Computed values

crystal, symmetry, system, experimental value, method, remark, result
orthorhombic TiHfGe2, Cmmm, -, -, PBEsol, -, longest distance from Hf to its first shell of neighbours 3.082 Å
rhombohedral HgCaBr3, R3c, -, -, PBEsol, -, density 5.028 g/cm³; mean distance to the nearest neighbour 2.915 Å; lattice constant a 7.351 Å; lattice constant c 20.34 Å; mean distance from the Br site to its first shell of neighbours 2.902 Å
cubic BiAu2Ag, F-43m, -, -, PBEsol, -, energy of formation 0.10 eV/atom
trigonal BiSnPdAu, P3m1, -, -, PBEsol, doubtful, mean Fermi velocity 8.932 10⁵ m/s
orthorhombic TaGeSi, Fdd2, -, -, optB88-vdW, -, density of states within about 0.2 eV of the Fermi level 0.295 states/eV per atom
trigonal Bi2Mg2Ca, P-3m1, "-4.5% strain along the [11-20] axis, no transverse cell relaxation", -, SevenNet-0 (machine-learned potential), -, "energy relative to the unstrained cell 8.901 meV/atom; uniaxial stress, positive in tension -2.207 GPa"
cubic SiO2, Fd-3m, "(110) biaxial strain, ε = -2%", unstrained SiO2 (Fd-3m): volume = 15.04 Å³/atom (diffraction), PW91, -, volume 17.2 Å³/atom
trigonal TiZrS4, P-3m1, -, -, LDA, -, lowest optical phonon at the zone centre (negative if imaginary) 42.92 cm⁻¹